DFT results

We ran DSH on cubic Xe in Fm3̄m, no. 225 (at 2 GPa) and found that its calculated minimum direct energy gap is 9.461 eV. Experimentally, Xe (solid, Fm-3m) at ambient pressure has a band gap of 9.3 eV (55 K).
We ran HSE06+D3 on fcc Ar in Fm-3m and found that its calculated minimum direct energy gap is 10.20 eV and its median optical excitation energy is 16.78 eV. In experiments on it, the band gap is 14.2 eV (exciton series limit in absorption and reflection).
We ran HSE06+D3(BJ) on trigonal TiMoS₂Te₂ in P3m1, no. 156 (on the lattice of ZrMoS2Te2) (remark: doubtful) and found that its calculated minimum direct energy gap is 1.358 eV.
When Ca4Ga6O12S in I-43m is calculated with r2SCAN meta-GGA, the calculated minimum direct energy gap is 3.389 eV.
We ran DFT-LDA on C16H12N8Se2 in P-1 (at 4.5 GPa) and found that its calculated minimum direct energy gap is 1.739 eV.
When hexagonal LaTlSeTe in P6̄m2, no. 187 (-1.6% biaxial strain in the (0001) plane) is calculated with PBE0, the calculated minimum direct energy gap is 3.333 eV, the strain energy per atom is 3.346 meV per atom and the average in-plane stress (tensile positive) is -0.949 GPa.
When orthorhombic HHgOF in Pmn2₁, no. 31 is calculated with r2SCAN meta-GGA, the calculated minimum direct energy gap is 0.664 eV.
We ran HSE06 hybrid DFT on trigonal AlGeP in P3m1, no. 156 and found that its calculated minimum direct energy gap is 1.836 eV and its median optical excitation energy is 5.018 eV.
We ran MGGAC on tetragonal Ag₂UF₈ in I4/mmm, no. 139 and found that its calculated minimum direct energy gap is 1.560 eV.
When monoclinic C₁₀H₁₀Cl₂N₂Pd in C2/m, no. 12 is calculated with mBEEF, the calculated minimum direct energy gap is 2.749 eV.
When MgZnGa4O8 in Amm2 (on the lattice of MgZnAl4O8) is calculated with r2SCAN meta-GGA, the calculated minimum direct energy gap is 4.000 eV. Experiment gives unstrained Zn0.5Mg0.5Ga2O4 (alloy, spinel, Fd-3m) an optical gap of 4.75 eV (single crystal, pseudo-direct, optical absorption).
When monoclinic Cu₂HgSnS₃Se in Cm, no. 8 is calculated with HSE06 hybrid DFT, the calculated minimum direct energy gap is 0.669 eV.
We ran sX-LDA on monoclinic Li₂GeSe₃ in Cc, no. 9 and found that its calculated minimum direct energy gap is 2.254 eV.
We ran GGA-PBEsol on trigonal Pb₄Cd₂Se₅Te in P3̄m1, no. 164 and found that its calculated minimum direct energy gap is 0.300 eV.
We ran HSE06+D3(BJ) on rhombohedral WSnS₂Se₂ in R3m, no. 160 (at 1.5 GPa) (remark: doubtful) and found that its calculated minimum direct energy gap is 1.647 eV.
We ran HSEsol on rutile SnO₂ in P4₂/mnm, no. 136 (-2.25% biaxial strain in the (100) plane) and found that its calculated minimum direct energy gap is 3.085 eV. In the lab, unstrained SnO2 (P42/mnm) shows a band gap of 3.64 eV.
We ran DD-r2SCANH on tetragonal Sr₂MoO₅ in I4mm, no. 107 and found that its calculated minimum direct energy gap is 6.298 eV.
We ran HLE17 on Ag2AuGaF6 in C2/m and found that its calculated minimum direct energy gap is 2.243 eV.
We ran HSEsol on Sr2CaSe3 in Cmcm and found that its calculated minimum direct energy gap is 2.638 eV.
We ran LC-ωPBE on rhombohedral ZnAs₂Te in R3m, no. 160 (+1% biaxial strain in the (0001) plane, other dimensions held) and found that its calculated minimum direct energy gap is 4.703 eV.
We ran r2SCAN+D3(BJ) on monoclinic C₁₆H₆Cl₂N₄ in P2₁/c, no. 14 (at 1.5 GPa) and found that its calculated minimum direct energy gap is 1.676 eV.
When tetragonal K₂SF₂Cl₄ in I4/mmm, no. 139 is calculated with DD-RSH-CAM, the calculated minimum direct energy gap is 4.520 eV.
When monoclinic Sr₂Si₃O₈ in C2/m, no. 12 is calculated with r2SCANh, the calculated minimum direct energy gap is 5.669 eV.
We ran HSE06+D3 on C6H17SbN2O5 in P-1 and found that its calculated minimum direct energy gap is 4.232 eV and its hole effective mass mh* harmonically averaged over directions is 7.441 m_e.
We ran HSE06+D3(BJ) on rhombohedral PtN₂O₂ in R3̄m, no. 166 (-1.2% uniaxial strain along [1-100]) and found that its calculated minimum direct energy gap is 3.888 eV and its median optical excitation energy is 7.288 eV.
When trigonal Si₅Ge₆C in P3m1, no. 156 (-0.75% uniaxial strain along [0001]) is calculated with SOGGA11-X (remark: doubtful), the calculated minimum direct energy gap is 0.947 eV.
We ran PBE0 on orthorhombic AgC₆F₅ in Cmcm, no. 63 (+1.12% shear strain between [001] and [100]) and found that its calculated minimum direct energy gap is 5.425 eV.
When monoclinic C₂₈H₁₈N₂O₂ in P2₁/c, no. 14 (at 6 GPa) is calculated with MN15, the calculated minimum direct energy gap is 2.041 eV. Measurements on C28H18N2O2 (P21/c) find an optical gap of 1.7 eV (film, UV-vis absorption edge).
When rhombohedral SbAlF₆ in R3̄, no. 148 is calculated with vdW-DF3-opt1, the calculated minimum direct energy gap is 4.665 eV.
When urea (CH₄N₂O) in P4̄2₁m, no. 113 is calculated with HSE06+D3, the calculated minimum direct energy gap is 6.692 eV and the hole effective mass mh* harmonically averaged over directions is 4.712 m_e. In the lab, it shows an optical gap of 6.18 eV (optical data).
We ran DD-r2SCANH on anti-Ruddlesden–Popper Ca4As2O in I4/mmm (-0.75% biaxial strain in the (100) plane) and found that its calculated minimum direct energy gap is 2.429 eV.
We ran r2SCAN meta-GGA on ZnTe in P6422 (-3.6% biaxial strain in the (11-20) plane) and found that its calculated minimum direct energy gap is 0.886 eV. Experimentally, unstrained ZnTe (sphalerite, F-43m) has a band gap of 2.25 eV (at Γ).